Simulation summary

chalcopyrite copper gallium diselenide by HSEsol → calculated smallest direct gap 1.207 eV; vs experiment: band gap = 1.68 eV (chalcopyrite)
ordered AgTe0.5S0.5(100) surface in #36, 8.9-Å-thick slab by DFT-HSE06 → calculated smallest direct gap 1.611 eV
CdZnS2 in P-4m2, (100) surface, 17.7 Å film by DFT-HSE06 → calculated smallest direct gap 2.683 eV
Cu2GeSe2Te(010) surface in #44, 11.9-Å-thick slab by DFT-r2SCAN (remark: doubtful: the gap is so narrow that the bands may be crossed or inverted) → calculated smallest direct gap 0.245 eV
ZrTl2Br6 in #12 by DFT-HSE06 → calculated smallest direct gap 3.728 eV, hole mass (harmonic mean over directions) 1.521 m_e
GaCd2CuS4(010) surface in #8, 3.9-Å-thick slab by HSE03 → calculated smallest direct gap 2.468 eV
CsGaBiH in P3m1, (11-20) surface, 13.6 Å film by DFT-HSE06 → calculated smallest direct gap 1.568 eV
BiCuSrS3 in #11 by DFT-HSE06 → calculated smallest direct gap 1.923 eV
BiInTe2(11-20) surface in #160, 11.0-Å-thick slab by HISS → calculated smallest direct gap 1.101 eV
ordered Ga0.6Al0.4P(100) surface in #44, 5.8-Å-thick slab by DFT (LDA) → calculated smallest direct gap 0.650 eV
YGaSe2 in R-3m, (11-20) surface, 4.0 Å film by DFT-HSE06 → calculated smallest direct gap 2.553 eV
NaLi4NBr2 in R-3m by DFT (LDA) → calculated smallest direct gap 1.406 eV
Rb2TeAt6(101) surface in #87, 20.2-Å-thick slab by HSEsol → calculated smallest direct gap 1.740 eV
ordered AgCl0.5Br0.5(110) surface in #42, 8.1-Å-thick slab by DFT-r2SCAN → calculated smallest direct gap 2.545 eV
Li2FrAs, slab cut parallel to the (010) plane, thickness ≈ 14 Å, indices referred to the ordered cell, In substituted for the outermost Li by HSEsol → calculated smallest direct gap 1.540 eV
BiAgSF2(110) surface in #63, 11.0-Å-thick slab by DFT-HSE06 (remark: doubtful: the cells may differ in a second way, such as a distortion that only some of them made, so their differences needn't come from the stated change) → calculated smallest direct gap 3.786 eV
Bi2MgBa2(100) surface in #36, 5.0-Å-thick slab by DFT-HSE06 → calculated smallest direct gap 1.383 eV
β-SrCN2 in R-3m, (10-10) surface, 3.4 Å film by DFT-r2SCAN → calculated smallest direct gap 1.905 eV
GaBNP(11-20) surface in #156, 4.8-Å-thick slab by DFT-PBEsol → calculated smallest direct gap 1.425 eV
CdK2GeSe4 in #121 by HISS → calculated smallest direct gap 3.322 eV
ZnCd2Se3(11-20) surface in #156, 10.5-Å-thick slab by r2SCAN+rVV10 → calculated smallest direct gap 1.795 eV; vs experiment: bulk ZnCd2Se3 (alloy, P63mc): band gap = 1.99 eV (295 K, photoluminescence)
In2BiSbTe6 in #6, 2D sheet, 1-layer slab by rev-vdW-DF2 → calculated smallest direct gap 0.632 eV
ZnHg2SeTe2 in #8 by HSE03 → calculated smallest direct gap 0.292 eV
AlGaInP3 in #9 by GW (G₀W₀@PBEsol) → calculated smallest direct gap 2.370 eV
ordered Hf0.25Zr0.5Ti0.25S2 in #6 by HSE06+D3 → calculated smallest direct gap 1.579 eV
NaPoSe2(110) surface in #141, 8.4-Å-thick slab by DFT-PBEsol → calculated smallest direct gap 0.520 eV
ordered Mg0.25Hg0.25Zn0.5S(11-20) surface in #160, 5.9-Å-thick slab by DFT (LDA) → calculated smallest direct gap 2.342 eV
silver gallium oxide(100) surface in #33, 8.2-Å-thick slab by SCAN+rVV10 → calculated smallest direct gap 0.747 eV; vs experiment: bulk AgGaO2 (Pna21): band gap = 2.19 eV (powder)
ordered Na0.5Li0.5O(11-20) surface in #194, 8.2-Å-thick slab by DFT-HSE06 → calculated smallest direct gap 3.662 eV
ordered Hf0.4Zr0.6S1.4Se0.6 in #8 by GW (G₀W₀@r2SCAN) → calculated smallest direct gap 1.645 eV
GaIn2P2Sb(010) surface in #44, 6.3-Å-thick slab by DFT-r2SCAN → calculated smallest direct gap 1.014 eV
Sr2PtH6 in Cmce by DFT-HSE06 → calculated smallest direct gap 2.212 eV